Simulation summary

compound	symmetry	system	method	result	expt.
HfTeSe	No. 11	-	r²SCAN+D4	density 7.29 g/cm^3; energy above the convex hull of competing phases 8 meV atom⁻¹	-
ZrP₄O₁₂	No. 60	-	DFT (r2SCAN)	enthalpy of formation -2.55 eV/atom	-
V₂Ti₃Ge₃	No. 193	-	r²SCAN+rVV10	net spin moment 0.00 μB/atom	-
barium indium niobate (Ba₂InNbO₆)	No. 225	-	DFT (r2SCAN)	volume per atom 14.3 Å³ per atom	-
Nb₂S₃	No. 11	(101̄) slab	the study of adsorption in HSE06 (starting from r²SCAN's structures)	adsorption energy E_ads of H at the HSE06 level 0.58 eV	-
Cu₂RhTi	No. 139	-	r²SCAN+rVV10	volume per atom 12.8 Å³ per atom	-
Ni3Sn-type lanthanum trialuminide	-	-	DFT (r2SCAN)	bulk modulus K 65 GPa	bulk modulus 63 GPa (high-pressure equation of state)
Al₆Pt₄Sm	No. 187	-	DFT (r2SCAN)	density 9.87 g/cm^3; energy above the convex hull of competing phases 13 meV atom⁻¹; density of states at the Fermi level 0.35 per eV per atom	-
RbHCl₂	No. 140	-	r²SCAN+rVV10	bulk modulus K 17 GPa	-
AlHg₂AgSe₄	No. 121	nitrogen interstitial defect (Nᵢ)	r²SCAN+rVV10, against HSE06's band edges	EC − ED 0.36 eV; acceptor level position above Ev 0.98 eV; depth of the defect's deepest level from the nearer band edge 0.36 eV	-
Rh₄CaP₃	No. 123	-	DFT (r2SCAN)	bulk modulus K 167 GPa	-
GeSi₁₅	No. 1	-	hybrid DFT (HSE06)	valence-band Nv*K* at the HSE06 level 3.0; mh* in the lightest direction (HSE06) 0.35 m0; largest principal hole effective mass (HSE06) 0.37 m0; minimum same-k energy spacing between the topmost valence band and the next near the valence band maximum in HSE06 0.00 eV; assured Nv*K* for holes (HSE06) 3.0; assured valence-band density of states effective mass at the HSE06 level 0.76 m0	-